- Ge3Ta5 (space group #140): DFT-r2SCAN dω/dP of the highest-frequency phonon 2.2 cm-1/GPa, mode Grüneisen parameter γ of the highest optical phonon 1.55, minimum phonon Gruneisen parameter with a low-frequency cutoff of 50 cm-1 1.4, modulus of volume elasticity 214 GPa
- akimotoite (MgO3Si): DFT-r2SCAN dω/dP of the highest-frequency phonon 4.3 cm-1/GPa, mode Grüneisen parameter γ of the highest optical phonon 1.13, minimum phonon Gruneisen parameter with a low-frequency cutoff of 50 cm-1 0.75, modulus of volume elasticity 210 GPa; vs measured: bulk modulus = 210 GPa (ilmenite, 298 K, adiabatic)
- O5Ta2 (space group #12): r2SCAN+rVV10 dω/dP of the highest-frequency phonon 7.1 cm-1/GPa, mode Grüneisen parameter γ of the highest optical phonon 1.56, modulus of volume elasticity 222 GPa
- BaIrO4 (space group #2): DFT-r2SCAN dω/dP of the highest-frequency phonon 5.1 cm-1/GPa, mode Grüneisen parameter γ of the highest optical phonon 0.39, modulus of volume elasticity 59 GPa
- V3N2 (space group R-3c): DFT-r2SCAN dω/dP of the highest-frequency phonon 3.8 cm-1/GPa, mode Grüneisen parameter γ of the highest optical phonon 1.73, minimum phonon Gruneisen parameter with a low-frequency cutoff of 50 cm-1 1.1, modulus of volume elasticity 299 GPa
- shandite-type Ni3S2Sn2 (space group #166): DFT-r2SCAN dω/dP of the highest-frequency phonon 3.7 cm-1/GPa, mode Grüneisen parameter γ of the highest optical phonon 0.75, minimum phonon Gruneisen parameter with a low-frequency cutoff of 50 cm-1 0.23, modulus of volume elasticity 81 GPa
- Zr6Pd7Al16 (space group Fm-3m): DFT-r2SCAN dω/dP of the highest-frequency phonon 4.3 cm-1/GPa, mode Grüneisen parameter γ of the highest optical phonon 1.60, minimum phonon Gruneisen parameter with a low-frequency cutoff of 50 cm-1 1.34, modulus of volume elasticity 141 GPa
- CaCu2O3 (space group #65): DFT-r2SCAN dω/dP of the highest-frequency phonon 4.1 cm-1/GPa, mode Grüneisen parameter γ of the highest optical phonon 0.64, minimum phonon Gruneisen parameter with a low-frequency cutoff of 50 cm-1 -0.8, modulus of volume elasticity 99 GPa
- GaLaPt (space group #62): DFT-r2SCAN dω/dP of the highest-frequency phonon 2.9 cm-1/GPa, mode Grüneisen parameter γ of the highest optical phonon 1.56, minimum phonon Gruneisen parameter with a low-frequency cutoff of 50 cm-1 1.3, modulus of volume elasticity 100 GPa
- BaCaAl4O8 (space group Imm2): DFT-r2SCAN dω/dP of the highest-frequency phonon 4.9 cm-1/GPa, mode Grüneisen parameter γ of the highest optical phonon 0.51, minimum phonon Gruneisen parameter with a low-frequency cutoff of 50 cm-1 -0.05, modulus of volume elasticity 95 GPa
- Ga2Ni3Y (space group #191): DFT-r2SCAN dω/dP of the highest-frequency phonon 5.0 cm-1/GPa, mode Grüneisen parameter γ of the highest optical phonon 2.38, minimum phonon Gruneisen parameter with a low-frequency cutoff of 50 cm-1 0.8, modulus of volume elasticity 138 GPa
- LiNbO3-type MgTiO3 (space group R3c): DFT-r2SCAN dω/dP of the highest-frequency phonon 3.5 cm-1/GPa, mode Grüneisen parameter γ of the highest optical phonon 0.76, minimum phonon Gruneisen parameter with a low-frequency cutoff of 50 cm-1 0.45, modulus of volume elasticity 175 GPa; vs measured: MgTiO3 (R-3): bulk modulus = 161 GPa (single crystal, high-pressure single-crystal X-ray diffraction)
- cubic Laves phase Rh2Sr: DFT-r2SCAN dω/dP of the highest-frequency phonon 5.5 cm-1/GPa, mode Grüneisen parameter γ of the highest optical phonon 3.01, minimum phonon Gruneisen parameter with a low-frequency cutoff of 50 cm-1 -0.2, modulus of volume elasticity 118 GPa
- EuCuSb (space group P63/mmc): DFT-r2SCAN dω/dP of the highest-frequency phonon 5.1 cm-1/GPa, mode Grüneisen parameter γ of the highest optical phonon 1.38, minimum phonon Gruneisen parameter with a low-frequency cutoff of 50 cm-1 -1.0, modulus of volume elasticity 53 GPa
- CHf2Tl MAX phase: DFT-r2SCAN dω/dP of the highest-frequency phonon 4.6 cm-1/GPa, mode Grüneisen parameter γ of the highest optical phonon 1.06, minimum phonon Gruneisen parameter with a low-frequency cutoff of 50 cm-1 1.06, modulus of volume elasticity 137 GPa
- SrPdCd2 (space group Cmcm): DFT-r2SCAN dω/dP of the highest-frequency phonon 6.3 cm-1/GPa, mode Grüneisen parameter γ of the highest optical phonon 2.10, minimum phonon Gruneisen parameter with a low-frequency cutoff of 50 cm-1 0.8, modulus of volume elasticity 48 GPa